Computed values

Task: estimate the r2SCAN result for CSi4 [Imm2] (+1.5% biaxial strain in the (001) plane).
Answer: lattice constant a 3.552 Å, lattice constant b 17.89 Å, lattice constant c 4.990 Å, density 2.604 g/cm³, mean distance to the nearest neighbour 2.063 Å and shortest distance from C to its first shell of neighbours 1.921 Å

Q: What does PBEsol give for Ba2FeO5 [I4mm] (spins parallel)?
A: The lattice constant a is 5.864 Å, the lattice constant c is 7.340 Å, the density is 5.401 g/cm³ and the mean distance to the nearest neighbour is 1.981 Å.

Q: What does r2SCAN give for PdCoLaSb$_2$ [P4/nmm, no. 129]?
A: The lattice constant a is 4.559 Å, the lattice constant c is 10.12 Å, the density is 8.654 g/cm³ and the mean distance to the nearest neighbour is 2.721 Å.

Q: What does HSE06 give for NbCuO$_3$ [C2/m, no. 12] ([100] axis strained uniaxially by +1.5%)?
A: The lattice constant a is 9.686 Å, the lattice constant b is 8.493 Å, the lattice constant c is 6.870 Å, the density is 4.808 g/cm³, the mean distance to the nearest neighbour is 1.842 Å and the shortest distance from O to its first shell of neighbours is 1.773 Å.
Experiment gives NbCuO3 (C2/m) a = 9.499, b = 8.439, c = 6.768 Å (powder X-ray diffraction, on the paper's own axes).

Task: estimate the r2SCAN+D3(BJ) result for TaW3S5Se3 [Cm] (+2% biaxial strain in the (100) plane).
Answer: lattice constant a 25.58 Å, lattice constant b 3.325 Å, lattice constant c 5.759 Å, density 7.852 g/cm³, mean distance to the nearest neighbour 2.454 Å and shortest distance from S to its first shell of neighbours 2.413 Å

Task: estimate the HSE06 result for ZrYNO$_2$ [I2$_1$2$_1$2$_1$, no. 24] (at p = 8 GPa).
Answer: lattice constant a 5.594 Å, lattice constant b 5.690 Å, lattice constant c 7.977 Å, density 5.916 g/cm³ and mean distance to the nearest neighbour 2.116 Å

Q: What does r2SCAN give for Bi$_2$GaTi$_3$Zr$_3$ [P$\bar{6}$2m, no. 189] (+2.4% (0001) biaxial strain)?
A: The lattice constant a is 7.523 Å, the lattice constant c is 3.918 Å, the density is 7.826 g/cm³, the mean distance to the nearest neighbour is 2.788 Å, the shortest distance from Bi to its first shell of neighbours is 2.987 Å and the longest distance from Bi to its first shell of neighbours is 3.048 Å.

Task: estimate the PBEsol result for Sn$_2$NaAs$_2$ [R$\bar{3}$m, no. 166] ([1$\bar{1}$00] axis strained uniaxially by +0.75%).
Answer: lattice constant a 4.022 Å, lattice constant c 27.48 Å, density 5.337 g/cm³, mean distance to the nearest neighbour 2.764 Å, shortest distance from Sn to its first shell of neighbours 2.686 Å and longest distance from Sn to its first shell of neighbours 2.691 Å
Measurements on unstrained Sn2NaAs2 (trigonal layered, SnAs bilayers, R-3m) find a = 4.004, c = 27.594 Å (hexagonal setting, powder XRD).

Q: What does r2SCAN give for In$_5$AgLa [P4/mmm, no. 123] (-0.75% (001) biaxial strain)?
A: The lattice constant a is 4.837 Å, the lattice constant c is 7.681 Å, the density is 7.584 g/cm³, the mean distance to the nearest neighbour is 3.004 Å, the shortest distance from Ag to its first shell of neighbours is 2.875 Å and the longest distance from Ag to its first shell of neighbours is 2.875 Å.

Task: estimate the HSE06 result for Na2TlNbO4 [I-42m].
Answer: lattice constant a 5.875 Å, lattice constant c 7.860 Å, density 4.986 g/cm³, mean distance to the nearest neighbour 2.093 Å, shortest distance from Tl to its first shell of neighbours 2.841 Å and longest distance from Tl to its first shell of neighbours 3.252 Å

Q: What does r2SCAN give for Al$_2$MgTe$_4$ [I422, no. 97] (at p = 4 GPa)?
A: The lattice constant a is 7.660 Å, the lattice constant c is 6.544 Å, the density is 5.091 g/cm³, the mean distance to the nearest neighbour is 2.690 Å and the mean distance from the Al site to its 4 nearest neighbours is 2.599 Å.

Q: What does HSE06 give for Ga2AlB2As5 [R3m] (R3m order with 20% unlike pairs)?
A: The lattice constant a is 3.753 Å, the lattice constant c is 46.75 Å, the density is 4.915 g/cm³ and the mean distance to the nearest neighbour is 2.237 Å.

Task: estimate the HSE06 result for ZrSrO$_3$ [R$\bar{3}$c, no. 167].
Answer: lattice constant a 5.826 Å, lattice constant c 14.18 Å, density 5.423 g/cm³ and mean distance to the nearest neighbour 2.179 Å
In experiments on ZrSrO3 (Pnma), the density is 5.48 g/cm³.

Q: What does HSE06+D3 give for GeI$_4$ [I$\bar{4}$2m, no. 121] (at p = 6 GPa)?
A: The lattice constant a is 5.439 Å, the lattice constant c is 10.89 Å, the density is 5.979 g/cm³, the mean distance to the nearest neighbour is 2.480 Å and the mean distance from the I site to its first shell of neighbours is 2.480 Å.
Experimentally, GeI4 (Pa-3) at ambient pressure has a density of 4.32 g/cm³ (288 to 298 K).

Q: What does r2SCAN+D3(BJ) give for MoW$_2$ZrSe$_3$S$_5$ [Pm, no. 6]?
A: The lattice constant a is 5.753 Å, the lattice constant b is 3.294 Å, the lattice constant c is 12.61 Å, the density is 6.614 g/cm³, the mean distance to the nearest neighbour is 2.455 Å and the β of the conventional cell is 90.05 °.

Task: estimate the r2SCAN result for Co$_7$Rh$_2$Ru$_3$ [P3m1, no. 156].
Answer: lattice constant a 2.620 Å, lattice constant c 24.66 Å, density 10.44 g/cm³ and mean distance to the nearest neighbour 2.522 Å

Q: What does r2SCAN give for CrN [P63/mmc] (-1% uniaxial strain along [1-100])?
A: The lattice constant a is 2.668 Å, the lattice constant c is 10.29 Å, the density is 6.867 g/cm³, the mean distance to the nearest neighbour is 2.000 Å, the shortest distance from Cr to its first shell of neighbours is 1.995 Å and the longest distance from Cr to its first shell of neighbours is 2.022 Å.
In the lab, unstrained CrN (fcc, Fm-3m) shows a density of 6.12 g/cm³.

Q: What does PBEsol give for Au$_2$Ca$_5$ [C2/c, no. 15]?
A: The lattice constant a is 16.56 Å, the lattice constant b is 6.785 Å, the lattice constant c is 7.703 Å, the density is 4.602 g/cm³, the mean distance to the nearest neighbour is 2.990 Å and the β of the conventional cell is 97.74 °.
Experiment gives it a = 16.857, b = 6.809, c = 7.746 Å (diffraction, on the paper's own axes).

Q: What does r2SCAN give for Nb2PtCo3 [R-3m] (-1% uniaxial strain along [1-100])?
A: The lattice constant a is 4.741 Å, the lattice constant c is 12.30 Å, the density is 11.53 g/cm³, the mean distance to the nearest neighbour is 2.518 Å, the shortest distance from Nb to its first shell of neighbours is 2.765 Å and the longest distance from Nb to its first shell of neighbours is 3.019 Å.

Q: What does r2SCAN give for SnGe$_4$Se$_3$Te$_2$ [I4mm, no. 107]?
A: The lattice constant a is 4.148 Å, the lattice constant c is 30.09 Å, the density is 5.780 g/cm³, the mean distance to the nearest neighbour is 2.680 Å, the shortest distance from Ge to its first shell of neighbours is 2.536 Å and the longest distance from Ge to its first shell of neighbours is 3.373 Å.

Q: What does r2SCAN give for NiPdTi$_2$Si$_4$ [Pm, no. 6] ([010] axis strained uniaxially by -3.6%)?
A: The lattice constant a is 4.973 Å, the lattice constant b is 3.691 Å, the lattice constant c is 6.007 Å, the density is 5.661 g/cm³, the mean distance to the nearest neighbour is 2.421 Å and the shortest distance from Si to its first shell of neighbours is 2.332 Å.

Q: What does HSE06 give for 87R-SiC (-2.4% (11$\bar{2}$0) biaxial strain)?
A: The lattice constant a is 3.026 Å, the lattice constant c is 213.4 Å, the density is 3.368 g/cm³, the mean distance to the nearest neighbour is 1.850 Å, the shortest distance from C to its first shell of neighbours is 1.849 Å and the longest distance from C to its first shell of neighbours is 1.869 Å.
In experiments on unstrained SiC (87R, R3m), a = 3.08, c = 219.1 Å. In experiments on unstrained SiC (α (6H), P63mc), the density is 3.2 g/cm³.

Task: estimate the r2SCAN+D3(BJ) result for Ge3SSe3Te2 [P3m1] (-2.4% biaxial strain in the (0001) plane).
Answer: lattice constant a 3.524 Å, lattice constant c 19.34 Å, density 5.924 g/cm³, mean distance to the nearest neighbour 2.576 Å, shortest distance from Ge to its first shell of neighbours 2.451 Å and longest distance from Ge to its first shell of neighbours 2.531 Å

Task: estimate the r2SCAN result for Sn3As2Se6 [P-3].
Answer: lattice constant a 7.296 Å, lattice constant c 6.806 Å, density 5.186 g/cm³ and mean distance to the nearest neighbour 2.583 Å

Q: What does PBEsol give for Co$_5$NiGe$_3$ [P6$_3$/mcm, no. 193] (at p = 6 GPa)?
A: The lattice constant a is 6.822 Å, the lattice constant c is 4.892 Å, the density is 9.622 g/cm³, the mean distance to the nearest neighbour is 2.329 Å, the shortest distance from Ge to its first shell of neighbours is 2.270 Å and the longest distance from Ge to its first shell of neighbours is 2.657 Å.

Q: What does HSE06 give for Sc$_2$LiNaS$_4$ [P3m1, no. 156] (-3% (0001) biaxial strain)?
A: The lattice constant a is 3.598 Å, the lattice constant c is 26.20 Å, the density is 2.805 g/cm³, the mean distance to the nearest neighbour is 2.596 Å, the shortest distance from Li to its first shell of neighbours is 2.603 Å and the longest distance from Li to its first shell of neighbours is 2.725 Å.

Q: What does r2SCAN give for MoAs$_2$ [Cmc2$_1$, no. 36] (at p = 3 GPa)?
A: The lattice constant a is 3.253 Å, the lattice constant b is 11.71 Å, the lattice constant c is 5.286 Å, the density is 8.110 g/cm³, the mean distance to the nearest neighbour is 2.452 Å and the shortest distance from As to its first shell of neighbours is 2.391 Å.

Q: What does r2SCAN give for Ge$_5$Se$_7$ [C2/m, no. 12] ([100] axis strained uniaxially by +3%)?
A: The lattice constant a is 13.26 Å, the lattice constant b is 3.699 Å, the lattice constant c is 12.33 Å, the density is 5.138 g/cm³, the mean distance to the nearest neighbour is 2.559 Å and the shortest distance from Ge to its first shell of neighbours is 2.525 Å.

Task: estimate the r2SCAN+D3(BJ) result for C$_5$H$_7$N$_{11}$O$_6$ [P$\bar{1}$, no. 2] (remark: doubtful: two programs disagree under rVV10).
Answer: lattice constant a 6.877 Å
Experimentally, it has a = 6.843, b = 7.191, c = 12.012 Å (single crystal, 150 K, single-crystal X-ray diffraction, on the paper's own axes).

Q: What does r2SCAN give for TiV3O8 [Pm]?
A: The lattice constant a is 5.753 Å, the lattice constant b is 3.687 Å, the lattice constant c is 8.871 Å, the density is 2.901 g/cm³, the mean distance to the nearest neighbour is 1.774 Å and the β of the conventional cell is 90.67 °.

Q: What does r2SCAN give for ZnNi$_2$IrSc$_4$ [R$\bar{3}$m, no. 166] ([1$\bar{1}$00] axis strained uniaxially by -0.5%)?
A: The lattice constant a is 4.526 Å, the lattice constant c is 22.42 Å, the density is 6.927 g/cm³, the mean distance to the nearest neighbour is 2.752 Å, the shortest distance from Sc to its first shell of neighbours is 2.741 Å and the longest distance from Sc to its first shell of neighbours is 3.294 Å.

Q: What does r2SCAN give for TaRu [P4/mmm] (+1.5% uniaxial strain along [001])?
A: The lattice constant a is 3.032 Å, the lattice constant c is 3.448 Å, the density is 14.78 g/cm³, the mean distance to the nearest neighbour is 2.751 Å, the shortest distance from Ta to its first shell of neighbours is 2.751 Å and the longest distance from Ta to its first shell of neighbours is 3.448 Å.
Experiment gives unstrained TaRu (L1_0, P4/mmm) a density of 14.83 g/cm³. Experiment gives unstrained TaRu (P4/mmm) a = 3.02, c = 3.37 Å (diffraction).